DFT results

| compound | symmetry | system | method | remark | volume [Å³/atom] | experiment |
|---|---|---|---|---|---|---|
| B2 Ga1 N3 | No. 155 | - | r²SCAN+D3(BJ) | - | 10.8 | - |
| alpha-quartz silica | No. 152 | -3% biaxial strain parallel to (0001) | Vashishta (force field) | - | 12.0 | unstrained SiO2 (P3221): volume 12.55 Å³/atom (diffraction) |
| TiTa2MoCo8 | P3m1 | - | DFT (PBEsol) | - | 11.9 | - |
| ordered PbS0.25Se0.25Te0.5 | No. 12 | - | PET-OMAD-S (machine-learned potential) | - | 30.1 | - |
| TaCu | C2/m | -1% uniaxial strain along [100] | PET-OMat-S (machine-learned potential) | - | 15.4 | - |
| C1 Ge1 Si1 Sn1 | No. 156 | - | MACE-MPA-0 (machine-learned potential) | - | 17.2 | - |
| Hf1 O4 W1 | No. 31 | - | WC | - | 11.8 | - |
| Pb3ZrNb2O9 | Cmmm | +0.8% biaxial strain in the (001) plane | PET-OMat-S (machine-learned potential) | - | 14.3 | - |
| C6 Si5 Sn1 | No. 8 | - | DFT (r2SCAN) | - | 11.2 | - |
| AuPbO2 | P63/mmc | - | DFT (PBEsol) | - | 18.2 | - |
| ordered Sn0.5Ge0.5O2 | No. 65 | uniaxial strain ∥ [010]: -0.75% | DFT (r2SCAN) | - | 10.7 | - |
| Ba2 Bi1 Nb1 O6 | No. 123 | - | DFT (PBE) | - | 16.2 | - |
| CuGaOSe | R3m | - | DFT (PBEsol) | - | 16.1 | - |
| In2 O6 Sn3 | No. 139 | - | SevenNet-l3i5 (machine-learned potential) | doubtful: it relaxed to a cell whose proportions differ from the given one's by over 8% | 15.6 | - |
| Ti3Ag5 | P4/mmm | - | DFT (PBEsol) | - | 16.5 | - |
| ordered CsPbCl1.5Br1.5 | No. 115 | - | PW91 | - | 41.0 | - |
| Hf1 O6 Sn1 Sr2 | No. 225 | - | PET-OMat-S (machine-learned potential) | - | 14.0 | - |
| AlB2-type tantalum diboride | - | - | DFT (PBE) | - | 9.2 | volume 8.90 Å³/atom (diffraction) |
| As2 In3 P1 | No. 156 | - | GFN1-xTB (tight binding) | - | 27.5 | - |
| ZnCr2Mn2O8 | Cmce | - | PBE+U | - | 11.6 | - |
| Cd1 Ge2 I6 | No. 164 | +1% biaxial strain parallel to (0001) | rev-vdW-DF2 | - | 36.4 | - |
| ordered W0.5Mo0.5N | No. 164 | +2.4% biaxial strain parallel to (10-10) | MACE-MPA-0 (machine-learned potential) | - | 10.3 | - |
| rock-salt vanadium carbide | - | -2% biaxial strain parallel to (001) | DFT-LDA | - | 8.3 | unstrained VC (Fm-3m): volume 9.14 Å³/atom (diffraction) |
| Ba1 Ni2 P2 | No. 139 | -2% biaxial strain parallel to (001) | DFT (PBEsol) | - | 17.5 | - |
| zinc-blende AlP | F-43m | - | GFN1-xTB (tight binding) | - | 21.5 | - |
| Ca1 Ga1 H1 Sn1 | No. 156 | - | DFT (PBE) | - | 20.8 | volume 20.68 Å³/atom (diffraction) |
| ScPS4 | I-4 | - | DFT-LDA | - | 20.5 | - |
| ordered Ba0.5Sr0.5Hf0.5Ti0.5O3 | No. 47 | uniaxial strain ∥ [001]: -3% | DFT (PBEsol) | - | 12.9 | - |
| LiHgH2 | P4/mmm | at 10 GPa | PET-MAD-S 1.6 (machine-learned potential) | - | 10.0 | - |
| hcp Mg | P63/mmc | - | DFT (r2SCAN) | - | 22.4 | volume 23.24 Å³/atom (diffraction) |
| MnPdCoPt5 | Pmm2 | - | PET-OMat-S (machine-learned potential) | - | 14.8 | - |
| Ge2 N4 Si1 | No. 160 | +3% biaxial strain parallel to (11-20) | DFT (PBEsol) | - | 9.9 | - |